- chalcopyrite CuAlS2 (No. 122): r²SCAN (remark: without LO-TO splitting) ω_max(Γ) 442 cm⁻¹; vs measured: highest zone-centre phonon 446 cm⁻¹ (single crystal, 300 K, Raman scattering)
- ilmenite LiNbO3: r2SCAN+D3(BJ) (remark: without LO-TO splitting) ω_max(Γ) 793 cm⁻¹; vs measured: highest zone-centre phonon 738 cm⁻¹ (powder, Raman scattering)
- D022 VNi3 (I4/mmm): MEAM (force field) (remark: without LO-TO splitting) ω_max(Γ) 426 cm⁻¹
- Li2BiSbO4 (No. 10): r2SCAN+D3(BJ) (remark: without LO-TO splitting) ω_max(Γ) 450 cm⁻¹
- epsilon-Fe3N: PET-OMat-S (machine-learned potential) (remark: without LO-TO splitting) ω_max(Γ) 513 cm⁻¹
- alpha-Ti (P63/mmc): optB88-vdW (remark: doubtful: differences from other cells or methods may come from unequal k-meshes, smearings or other settings; without LO-TO splitting) ω_max(Γ) 185 cm⁻¹
- Ca2V2O7 (No. 2), (001) in-plane biaxial strain of +2%, no out-of-plane cell relaxation: r²SCAN (remark: without LO-TO splitting) ω_max(Γ) 927 cm⁻¹
- NbSi2 (Cmcm), +1.2% biaxial strain in the (001) plane: GGA-PBEsol (remark: without LO-TO splitting) ω_max(Γ) 436 cm⁻¹